Simulation summary

La3FeGe in P4mm, on the lattice of La3FeSn / DFT (PBEsol) / density of electronic states g(E) within roughly 0.2 eV on either side of the Fermi level 0.553 states/eV per atom
Au1 Mn1 S2 in R-3m, on the lattice of AuCoS2 / HSE06 hybrid DFT / max. atomic spin moment m_s 2.066 μB
Ba2Al4Si3Sn in P-4m2 / PBEsol+D3 / V/N 22.3 Å3/atom
Ag1 Al1 Zr2 in Cmmm / r2SCAN meta-GGA / density of electronic states g(E) within roughly 0.4 eV on either side of the Fermi level 0.735 states/eV per atom
Al1 O2 Pd1 in P6_3/mmc / SevenNet-l3i5 (machine-learned potential) / V/N 10.8 Å3/atom
Hf1 Ni1 P1 in P-6m2, -2.4% biaxial strain in the (0001) plane / r2SCAN meta-GGA / cell parameter a 3.633 Å / unit-cell parameter c 3.663 Å / volumetric mass density 10.64 g/cm³ / ⟨d_NN⟩ 2.326 Å / minimum first-shell coordination distance d_min of P 2.097 Å / longest P–neighbour distance in the first coordination sphere 2.097 Å
SrTiSb in I4/mmm / HSE06 hybrid DFT / density of electronic states g(E) within roughly 0.2 eV on either side of the Fermi level 0.613 states/eV per atom
Al1 Ge1 Te2 in R-3m / MACE-MPA-0 (machine-learned potential) / bulk modulus 48 GPa
P1 Si1 Tl1 in R3m, on the lattice of AlSiP / DFT (PBEsol) / density of electronic states g(E) within roughly 0.2 eV on either side of the Fermi level 0.070 states/eV per atom
NaAuICl in R3m / r2SCAN meta-GGA / harmonic average of the effective mass of holes over crystal directions 1.173 m_0
Ti3IrAgIn3 in P-6 / vdW-DF-cx / V/N 18.2 Å3/atom
Ca1 Cl1 In1 S1 in R3m / optPBE-vdW / V/N 28.9 Å3/atom
Cs1 Rb1 Se1 in P4_2/mmc / PET-OMat-S (machine-learned potential) / lowest zone-center optical phonon frequency (negative if imaginary) 34.80 cm⁻¹
LuInV2O8 in I-4m2 / HSE06 hybrid DFT / formation energy from the elements -2.57 eV atom⁻¹
MgTe in F-43m / HSE06 hybrid DFT / V/N 33.8 Å3/atom; vs measured: MgTe (P63mc): volume 32.42 Å³/atom (diffraction)
Li2CaGeSe2S2 in Fmm2 / DFT (PBEsol) / lowest zone-center optical phonon frequency (negative if imaginary) 97.98 cm⁻¹ / average electronic part of the relative permittivity 6.203 / isotropically averaged refractive index n(λ → ∞) 2.490
Ga3SeP2 in Immm / PET-OMat-S (machine-learned potential) / formation energy from the elements -0.15 eV atom⁻¹
Al3 Ga3 P2 Sb4 in P3m1, -0.75% uniaxial strain along [11-20] / DFT-LDA / strain-induced change in total energy 0.350 meV/atom / σ (uniaxial, tension positive) -0.624 GPa
LaTeO3F in P-1 / DFT (PBEsol) (remark: without LO-TO splitting) / ω_max(Γ) 760 cm⁻¹
BeCd3Te3S in Cm / DFT (PBEsol) / harmonic average of the effective mass of holes over crystal directions 0.221 m_0 / isotropic shear modulus μ (Hill approximation) 19.36 GPa / modulus of elasticity (Hill average) 51.40 GPa / Poisson's ratio ν_H in the Hill approximation 0.328 / isotropic aggregate V_P 3.663 km s⁻¹
Au1 F6 Lu1 in R-3, on the lattice of YAuF6 / r2SCAN meta-GGA (remark: doubtful: it relaxed to a cell whose proportions differ from the given one's by over 8%) / lowest zone-center optical phonon frequency (negative if imaginary) -237.4 cm⁻¹
Hf1 Pd3 in Pm-3m / r2SCAN meta-GGA / Poisson's ratio ν_H in the Hill approximation 0.300 / isotropic aggregate V_P 4.958 km s⁻¹ / isotropic aggregate V_S 2.648 km s⁻¹ / elastic Debye temperature θ_D 351.3 K
Hf1 Se4 Sn1 in C2/m / rVV10 / V/N 26.7 Å3/atom
P2 Sr1 Tl2 in P6_3/mmc / optPBE-vdW (remark: without LO-TO splitting) / ω_max(Γ) 230 cm⁻¹